Simulation summary

Crystal; Symmetry; System; lab value; Functional; Result
KCaBiI₆; P312; +1.6% biaxial strain in the (0001) plane; -; HSE; calculated Eg (direct) 3.674 eV
CaMg₂NAs; P4/mmm; -; -; HSE; calculated Eg (direct) 0.618 eV
Cu₂ZnHfSe₄; I4̄2m; -; -; HSE; calculated Eg (direct) 2.037 eV
Cs₂SnCl₂I₂; I4/mmm; -; band gap = 2.62 eV; HSE; calculated Eg (direct) 2.165 eV
Ag₂CdSiTe₄; I4̄2m; -; -; HSE; calculated Eg (direct) 1.104 eV
HfTi2SiC4; P3m1; -; -; HSE; "calculated Eg (direct) 1.546 eV; hole effective mass (harmonic mean over directions) 1.176 m_0"
CsAgTe; P4/nmm; -; -; TPSSh; calculated Eg (direct) 1.754 eV
magnesium oxide; -; -0.8% uniaxial strain along [110]; unstrained MgO (rock-salt, Fm-3m): band gap = 7.8 eV (approximate); WC; calculated Eg (direct) 4.737 eV
Ba₄SiGeTe₄Se₄; Pm; -; -; r²SCAN; calculated Eg (direct) 1.377 eV
CsO₃Cl; P2₁/m; -; -; HSE; calculated Eg (direct) 7.417 eV
Pb3SnTe4; R-3m; -; -; r2SCAN+SOC; calculated Eg (direct) 0.206 eV
KBiSe2; R3m; at 3 GPa; KBiSe2 (alloy, Fm-3m) at ambient pressure: band gap = 0.84 eV (diffuse reflectance); rev-vdW-DF2; calculated Eg (direct) 1.420 eV